DFT results

- Cd2 Cl6 Mg1 (P-31m), two-dimensional structure, layer count 1: revPBE+D3(BJ) computed band gap 4.46 eV
- Be1 Ca1 Ge2 Zn1 (P4/nmm), (100) slab, 4.0-Å-thick slab: LDA computed band gap 0.00 eV
- ordered Cd0.5Zn0.5Se0.25S0.75 (Fmm2): PW91 computed band gap 1.24 eV
- beta-gallium selenide (P63/mmc), two-dimensional structure, layer count 1: HSE06@PBE computed band gap 2.87 eV [measured: GaSe (P63/mmc): band gap = 2.3 eV (film, 3 layers, 77 K, scanning tunnelling spectroscopy)]
- ordered YAl0.5Ga0.5O3 (R-3): GW (G0W0@PBEsol) computed band gap 6.98 eV
- wurtzite indium antimonide, (10-10) slab, 8.1-Å-thick slab: PBEsol+D3(BJ) computed band gap 0.77 eV [measured: bulk InSb (sphalerite, F-43m): band gap = 0.18 eV (at Γ)]
- O5 Ta1 V1 (P21/m), (010) slab, 9.3-Å-thick slab: GGA-PBEsol computed band gap 1.08 eV
- As2 Ga3 P1 (P63mc), (10-10) slab, 3.4-Å-thick slab: HSE06@PBE computed band gap 2.63 eV